formula	symmetry	system	observed	method	computed band gap [eV]
cesium iron scandium telluride (CsFeScTe3)	Cmcm	-	-	r²SCAN+rVV10	0.00
zirconium iron silicide (ZrFeSi)	Pnma	non-spin-polarized	-	DFT-r2SCAN	0.00
Sc-V-Re compound ScVRe	Cmcm	-	-	DFT-r2SCAN	0.00
lithium barium tantalum oxide (LiBaTaO4)	I-4	-	-	DFT-HSE06	6.31
sodium lithium telluride (NaLiTe)	Pnma	-	-	DD-r²SCANH with spin-orbit coupling	3.95
calcium mercury antimonide (Ca2HgSb2)	Cmc2_1	-	-	DFT-HSE06	0.73
SbCl5·H2O	P1	-	-	r²SCAN+D4	3.20
RbVCl6	F-43m	-	-	DFT-r2SCAN	1.00
Li2TcI6	P-31m	-	-	r²SCAN+rVV10	1.22
Zr2VGe3Sb3	P4/nmm	-	-	DFT-r2SCAN	0.00
Ba3Cr3N8	Cmm2	-	-	DFT-r2SCAN	0.20
K2MgHgCl6	Fm-3m	-	-	DFT-HSE06	3.18
sodium indium sulfide (NaInS2)	P2/m	-	NaInS2 (R-3m): band gap 2.3 eV	r²SCAN+rVV10	0.18
Mg-Fe-Co compound Mg2FeCo3	P6_3/mmc	-	-	DFT-PBE	0.00
spinel HgCr2O4	-	-	-	DFT-r2SCAN	0.76
lithium lanthanum telluride (LiLaTe2)	I4_1/amd	-	-	DFT-HSE06	1.79
LuSeF	P4/nmm	-	-	DFT-HSE06	1.96
LuAgSn	P-62m	-	-	DFT-HSE06	0.00
Cs-Pd-Pt compound Cs4Pd3Pt2	P6_3/mmc	-	-	DFT-r2SCAN	0.00
LuOF	R-3m	-	-	HSE06+D3	6.41
chalcopyrite CuBS2	-	-	band gap 3.61 eV (powder, UV-Vis diffuse reflectance)	DD-r²SCANH with spin-orbit coupling	2.80
Be2SiC2	P-4m2	-	-	DFT-HSE06	1.54
Hf2SeS5	Pm	-	-	HSE06+D3	1.54
Pu-Pt-Au compound PuPtAu	Imma	-	-	DFT-PBE	0.00